With GGA-PBEsol, we obtain for a (10-10) slab of chromium iron telluride (CrFeTe2) [P-3m1] (13.9 Å slab) an E_surf of 0.8 J m⁻².

Calculations on a neutral Al vacancy in zinc-blende AlAs [F-43m] (54-atom cell, As-rich) with MACE-MPA-0 (machine-learned potential) yield an E_f of 2.3 eV.

With LDA, we obtain for a V_Al^× center in lanthanum yttrium aluminum oxide (LaYAl2O6) [R32] (40-atom supercell) a total magnetic moment per cell of 2.967 μB and a maximum local spin moment of 0.318 μB.

Calculations on a (010) slab of sodium yttrium scandium sulfide (NaY2ScS4) [C2/m] (7.7 Å slab) with GGA-PBE yield a density of states N(E) averaged over approximately EF ± 0.2 eV of 0.456 states/eV per atom.

With GGA-PBEsol, we obtain for antifluorite Mg2Pb a density of states N(E) averaged over approximately EF ± 0.2 eV of 0.099 states/eV per atom.

Calculations on a (111) slab of Fe [Fm-3m] (21.6 Å slab) with GGA-PBEsol (remark: doubtful) yield an average nearest-neighbor distance of 2.381 Å, a slab thickness d between the centres of the outermost atoms of 19.52 Å and a shortest nearest-neighbor distance of 2.338 Å.

Calculations on a Cl_I center (2-fold site) in a sheet of TeI (substituted fraction x = 1/16) with HSE03 yield an ionization energy of 5.9 eV.

With GGA-PBEsol, we obtain for a V_Ni^× center in hafnium cobalt nickel silicide (HfCoNiSi2) [I-4m2] (25-atom supercell) a mean outward relaxation of the nearest neighbours around the defect of -0.308 Å and a greatest distance moved by any host atom of 0.309 Å.

With MACE-MPA-0 (machine-learned potential), we obtain for a Ge_Si center in rutile-type SiO2 (substituted fraction x = 1/8) an energy of substitution of 3.1 eV.

Calculations on the (110) surface of Si [Ia-3] (9.4 Å film, hydrogen-capped) with RPBE yield an ionization energy of 4.5 eV.

With r²SCAN, we obtain for Zr substituting for W in WMo2 [P-3m1] (25% Zr) a density of states N(E) averaged over approximately EF ± 0.4 eV of 0.492 states/eV per atom.

With PET-OMat-S (machine-learned potential), we obtain for Ta2MoSiN2 [Amm2] a volume of 13 Å³ per atom.

Calculations on cadmium chloride (CdCl2) [R-3m] with PBE+D3(BJ) yield a volume of 25 Å³ per atom. Measurements on CdCl2 (R-3m) find a volume of 24.94 Å³/atom (diffraction).

With SevenNet-l3i5 (machine-learned potential), we obtain for LaYAl6 intermetallic [P-6m2] a bulk modulus K of 68 GPa.

With r²SCAN, we obtain for a Mg_Au center in lithium gold phosphide (Li2AuP) [P6_3/mmc] (doped with 12.5% magnesium) a density of states N(E) averaged over approximately EF ± 0.4 eV of 0.101 states/eV per atom.

Calculations on a (110) slab of Li4C2PN3 [Amm2] (6.0 Å slab) with HSE06@PBE yield an ionization energy of 5.3 eV.